Calculated properties

| compound | space group | system | functional | remark | result | experimental value |
|---|---|---|---|---|---|---|
| ordered Sc0.25Ga0.25Al0.5N | P-42m | -4.5% axial strain in the [001] direction | AM05 | - | V/N 11.6 A^3/atom | - |
| Al3PtLa2 | R-3m | under 2 GPa | PBEsol | without LO-TO splitting | highest Γ-point phonon frequency 333 1/cm | - |
| Ru2SrGeP | I4mm | - | HSE06 | - | electronic density of states near the Fermi level (within about 0.4 eV) 0.333 states/eV per atom | - |
| PbCd3Zn2Se6 | Cm | - | r2SCAN | doubtful | hole eff. mass (directional harmonic avg.) 1.207 mₑ | - |
| Al5Ir4W | P4/mmm | - | PBEsol | - | elastic modulus C33 318.5 GPa; elastic modulus C44 145.2 GPa; Poisson's ratio (Voigt–Reuss–Hill average) 0.308; polycrystalline P-wave velocity 5.316 km/s; isotropic aggregate V_S 2.802 km/s; Debye temperature Θ_D from the average sound velocity 390.1 K | - |
| InNaK2I4 | P2/m | - | LDA | - | electron effective mass 0.43 mₑ | - |
| ZnLi2SiS2Te2 | C2 | - | PBEsol | - | enthalpy of formation -0.73 eV/atom | - |
| Ir2MgAl | P4/mmm | - | HSE06 | - | bulk modulus B 199 GPa | - |
| IrTa | Cmcm | - | rev-vdW-DF2 | - | V/N 16.4 A^3/atom | IrTa (Pmma): volume = 15.47 Å³/atom (diffraction) |
| SnAlTe3 | P-31m | (0001) in-plane biaxial strain of -1% | LMBJ | - | theoretical lowest direct bandgap 1.163 eV | - |
| Sn3AgCa | I4mm | - | r2SCAN | - | electronic density of states near the Fermi level (within about 0.2 eV) 0.295 states/eV per atom; elastic modulus C11 43.38 GPa; elastic modulus C12 58.39 GPa; elastic modulus C13 45.16 GPa; elastic modulus C33 72.21 GPa; elastic modulus C44 -17.62 GPa | - |
| CdIrNiPb | F-43m | - | LAK | - | V/N 18.2 A^3/atom | - |
| Ag2RuSc3 | P4/mmm | - | r2SCAN | - | electronic density of states near the Fermi level (within about 0.2 eV) 0.599 states/eV per atom | - |
| CuNiH3 | Pm-3m | - | PET-OMat-S (machine-learned potential) | - | V/N 6.6 A^3/atom | - |
| TiHf2SiC4 | P3m1 | - | PBEsol | - | elastic modulus C13 132.1 GPa; elastic modulus C33 238.4 GPa; elastic modulus C44 32.64 GPa; Poisson's ratio (Voigt–Reuss–Hill average) 0.374; polycrystalline P-wave velocity 5.584 km/s; isotropic aggregate V_S 2.508 km/s | - |
| InZnScLu | I4/mmm | (110) in-plane biaxial strain of +3% | r2SCAN | without LO-TO splitting | highest Γ-point phonon frequency 206 1/cm | - |
| LuScAs2O8 | I-4m2 | +3% shear strain between [001] and [100] | PBEsol | - | min. optical phonon freq. at Γ (imag. as negative) 83.12 1/cm; direction-averaged optical dielectric constant 3.975; static refractive index n(0) averaged over directions 1.994 | - |
| B2CSe | I-42d | - | r2SCAN | - | density ρ 4.747 g/cm^3; mean nearest-neighbor separation 1.775 Å; a 4.321 Å; c-axis lattice parameter 8.439 Å; average Se-site bond length (4 nearest neighbors) 2.094 Å | - |
| Mg5InZn | P4/mmm | - | HSE06 | doubtful: it includes the strain energy of another functional's geometry | enthalpy of formation -0.02 eV/atom | - |
| tetragonal PtS | - | (110) in-plane biaxial strain of -2.4% | r2SCAN | - | theoretical lowest direct bandgap 0.940 eV | unstrained PtS (P42/mmc): optical gap = 0.8 eV (300 K, direct) |
| In2NSb | Pmc2_1 | - | r2SCAN | - | electronic density of states near the Fermi level (within about 0.2 eV) 0.188 states/eV per atom | - |
| MnPd2Cu | Fm-3m | - | MACE-MPA-0 (machine-learned potential) | - | min. optical phonon freq. at Γ (imag. as negative) 141.7 1/cm | - |
| ordered MgZr0.5Ti0.5O3 | C2/m | - | r2SCAN | - | min. optical phonon freq. at Γ (imag. as negative) -149.6 1/cm; direction-averaged optical dielectric constant 4.792; static refractive index n(0) averaged over directions 2.189 | - |
| RbHgBiCl6 | P312 | - | PBEsol | - | theoretical band gap E_g 2.99 eV | - |
| Ba3Lu2O6 | I4/mmm | - | MACE-MPA-0 (machine-learned potential) | without LO-TO splitting | highest Γ-point phonon frequency 537 1/cm | - |
| SnCu2S3 | Cc | +1% axial strain in the [001] direction | N12 | without LO-TO splitting | highest Γ-point phonon frequency 357 1/cm | - |
| IrPt3Mo4 | Cmm2 | - | sX-LDA | - | theoretical band gap E_g 0.00 eV | - |
| GaNi2Pd | P4/mmm | - | r2SCAN | without LO-TO splitting | highest Γ-point phonon frequency 265 1/cm | - |
| PbCd5Se4Te2 | P3m1 | - | r2SCAN | - | electron effective mass 0.18 mₑ | - |
| ordered ZnS0.2Te0.8 | I-4 | - | r²SCAN+rVV10 | - | hole eff. mass (directional harmonic avg.) 0.282 mₑ | - |
| Sr2SiS4 | P2_1/m | - | vdW-DF2 | - | enthalpy of formation -1.89 eV/atom | - |
| ZnSrO2 | R-3m | - | SevenNet-0 (machine-learned potential) | without LO-TO splitting | highest Γ-point phonon frequency 700 1/cm | - |